Ni2Cu5 (C2/m); EAM (force field); softest optical mode frequency at q = 0 (negative if unstable): 120.3 cm^-1
HfZrN2 (P4/mmm); PET-MAD-S 1.6 (machine-learned potential); softest optical mode frequency at q = 0 (negative if unstable): 147.0 cm^-1
MgSiO3 (magnesium metasilicate) (C2/m); GGA-PBEsol; softest optical mode frequency at q = 0 (negative if unstable): 164.2 cm^-1; one-third of the trace of the high-frequency dielectric tensor: 3.195; vs experiment: MgSiO3 (Pbca): electronic permittivity 2.66 (along c, 60 K, polarised infrared reflectance)
InSbSeTe2 (R3m); PET-MAD-S 1.6+D3(BJ) (machine-learned potential); softest optical mode frequency at q = 0 (negative if unstable): 37.16 cm^-1
InGaSSe (R3m); MACE-MPA-0+D3(BJ) (machine-learned potential); softest optical mode frequency at q = 0 (negative if unstable): 58.42 cm^-1
Ta2NbC3 (C2/m); PET-OMAD-S (machine-learned potential); softest optical mode frequency at q = 0 (negative if unstable): 80.25 cm^-1
Cd3SSeTe (Imm2); PET-OMAD-S (machine-learned potential); softest optical mode frequency at q = 0 (negative if unstable): 33.13 cm^-1
Zn3SSeTe (P3m1); Stillinger-Weber (force field); softest optical mode frequency at q = 0 (negative if unstable): 65.09 cm^-1
Sb2STe2 (C2/m); PET-MAD-S 1.6+D3(BJ) (machine-learned potential); softest optical mode frequency at q = 0 (negative if unstable): -44.91 cm^-1
Hf5C2N3 (R-3m); PET-OMAD-S (machine-learned potential); softest optical mode frequency at q = 0 (negative if unstable): 78.34 cm^-1
Fe3Co2Ni (P4/mmm); GGA-PBE; softest optical mode frequency at q = 0 (negative if unstable): 130.7 cm^-1
InBP2 (P3m1); PET-OMat-S (machine-learned potential); softest optical mode frequency at q = 0 (negative if unstable): 102.6 cm^-1
Fe2PtNi (Pmmm); SevenNet-l3i5 (machine-learned potential) (remark: doubtful: it relaxed to a cell whose proportions differ from the given one's by over 8%); softest optical mode frequency at q = 0 (negative if unstable): 105.8 cm^-1
HgZnSe2 (P3m1); SevenNet-l3i5 (machine-learned potential); softest optical mode frequency at q = 0 (negative if unstable): 33.86 cm^-1
MnCoAlSi (F-43m); MACE-MPA-0 (machine-learned potential); softest optical mode frequency at q = 0 (negative if unstable): 214.7 cm^-1
Ta2NbN3 (P-62c); PET-OMat-S (machine-learned potential); softest optical mode frequency at q = 0 (negative if unstable): 155.8 cm^-1
Cu2SnBi (P-6m2); GGA-PBEsol; softest optical mode frequency at q = 0 (negative if unstable): 87.79 cm^-1
Sb4SeTe5 (C2/m); PET-MAD-S 1.6 (machine-learned potential); softest optical mode frequency at q = 0 (negative if unstable): 34.44 cm^-1
BP (boron phosphide) (P63/mmc), 2D form, 1-layer; rev-vdW-DF2; softest optical mode frequency at q = 0 (negative if unstable): 290.6 cm^-1
CaHfO2F2 (R3m); SevenNet-l3i5 (machine-learned potential); softest optical mode frequency at q = 0 (negative if unstable): 115.9 cm^-1
CsSrCl3 (cesium strontium chloride) (Cmcm); GGA-PBEsol; softest optical mode frequency at q = 0 (negative if unstable): 36.87 cm^-1
Ta6C5Si (C2/m); GGA-PBE; softest optical mode frequency at q = 0 (negative if unstable): 63.80 cm^-1
Li2AgSb (Cmcm); GGA-PBE; softest optical mode frequency at q = 0 (negative if unstable): 29.24 cm^-1
Ti4CN3 (P4/mmm); PET-OMat-S (machine-learned potential); softest optical mode frequency at q = 0 (negative if unstable): 196.8 cm^-1
Ga4AlSb5 (Imm2); PET-OMat-S (machine-learned potential); softest optical mode frequency at q = 0 (negative if unstable): 48.22 cm^-1
PdNi2 (P-3m1); PET-OMat-S (machine-learned potential); softest optical mode frequency at q = 0 (negative if unstable): 96.03 cm^-1
CdGeN2 (cadmium germanium nitride) (P3m1); GGA-PBEsol; softest optical mode frequency at q = 0 (negative if unstable): 81.03 cm^-1
Pb6S5Se (C2/m); PET-OMat-S (machine-learned potential); softest optical mode frequency at q = 0 (negative if unstable): 25.69 cm^-1
TiRhCoAl (P4mm); GGA-PBEsol; softest optical mode frequency at q = 0 (negative if unstable): 163.7 cm^-1
Li2GeWO6 (R-3); PET-OMAD-S (machine-learned potential); softest optical mode frequency at q = 0 (negative if unstable): -112.0 cm^-1
NbMoCN (P63mc); GGA-PBE; softest optical mode frequency at q = 0 (negative if unstable): 132.3 cm^-1
NaSbO2 (sodium antimonite) (C2/c); MACE-MPA-0 (machine-learned potential); softest optical mode frequency at q = 0 (negative if unstable): 21.39 cm^-1